WC-type molybdenum phosphide, -1.5% uniaxial strain along [1-100]
functional: DFT (PBEsol)
mean transverse strain: 0.380 %

aluminum nitride
functional: PW91
calculated band gap: 4.2 eV
experiment: band gap = 6.1 eV (direct)

β-cristobalite silica (I-42d), -4.5% biaxial strain in the (110) plane
functional: PET-OMAD-S (machine-learned potential)
volume: 14 Å³/atom
experiment: unstrained SiO2 (P3221): volume = 12.54 Å³/atom (diffraction)

InB3N4 (P-43m), +1.5% biaxial strain in the (001) plane, other dimensions held
functional: GW (G0W0 from PBE)
calculated smallest direct gap: 4.354 eV